First-principles data

We ran N12 on hexagonal RbPbBi (P63mc) and found that its volume is 43 Å³ per atom.

When rhombohedral Ti3CrC4 (R-3m) is calculated with GGA-PBEsol, the volume is 9 Å³ per atom.

We ran HSE on ZnY2GeN4 (I-42m) and found that its volume is 15 Å³ per atom.

When monoclinic C8H6Se2 (P21/c) is calculated with DFT-LDA, the volume is 11 Å³ per atom.

When rock-salt germanium selenide is calculated with MACE-MPA-0 (machine-learned potential), the volume is 23 Å³ per atom. Measurements on GeSe (Pnma) find a volume of 22.57 Å³/atom (diffraction).

We ran MACE-MPA-0 (machine-learned potential) on BaScAl2O6 (R-3) and found that its volume is 15 Å³ per atom.

When Ba3Cu6SiGe2 (C2/m) is calculated with HSE, the volume is 22 Å³ per atom.

We ran PET-OMAD-S (machine-learned potential) on monoclinic SrSe2 (C2/c) and found that its volume is 28 Å³ per atom.

We ran r2SCAN+D3(BJ) on Zr4S2Se5Te (P3m1) (-1.5% biaxial strain in the (0001) plane) and found that its volume is 25 Å³ per atom.

When hexagonal Ru2Te (P63/mmc) is calculated with SevenNet-l3i5 (machine-learned potential), the volume is 18 Å³ per atom.

When orthorhombic PrLuSe3 (Cmcm) is calculated with PET-OMat-S (machine-learned potential), the volume is 27 Å³ per atom. Experimentally, it has a volume of 25.67 Å³/atom (193 K, diffraction).

When V2GaC (P63/mmc) (+1% uniaxial strain along [1-100]) is calculated with PET-MAD-S 1.6 (machine-learned potential), the volume is 12 Å³ per atom.

When orthorhombic C6H10N2O4 (Ibam) (1.5 GPa) is calculated with rVV10, the volume is 8 Å³ per atom. Experiment gives C6H10N2O4 (Ibam) at ambient pressure a volume of 8.17 Å³/atom (293 K, diffraction).

When SiSn (F-43m) is calculated with rMS-RPBEl, the volume is 28 Å³ per atom.

We ran PET-MAD-S 1.6 (machine-learned potential) on CoVO4 (Cmmm) (-1% biaxial strain in the (100) plane) and found that its volume is 9 Å³ per atom.

When wurtzite InSb (P63mc) (-1.2% uniaxial strain along [0001]) is calculated with PET-MAD-S 1.6 (machine-learned potential), the volume is 35 Å³ per atom. Measurements on unstrained InSb (F-43m) find a volume of 34.12 Å³/atom (diffraction).

When Ca2CrO3Cl (P4/nmm) is calculated with rVV10, the volume is 14 Å³ per atom.

When WAl5 (R32) is calculated with HSEsol, the volume is 15 Å³ per atom.

When monoclinic TiVPt2Se8 (P2/m) is calculated with r2SCAN+rVV10, the volume is 22 Å³ per atom.

We ran GGA-PBEsol on VTi2Si2C5 (P3m1) (+3% biaxial strain in the (11-20) plane) and found that its volume is 12 Å³ per atom.

When orthorhombic MgY2O4 (Cmce) is calculated with HSE, the volume is 12 Å³ per atom.

We ran SevenNet-0 (machine-learned potential) on RhCo3Ni2Ga6 (I4/mmm) and found that its volume is 12 Å³ per atom.

When monoclinic Cs4CdZnPb2 (C2/m) is calculated with GGA-PBEsol, the volume is 44 Å³ per atom.

When rhombohedral CaPt4O8 (R-3m) is calculated with r²SCAN, the volume is 15 Å³ per atom.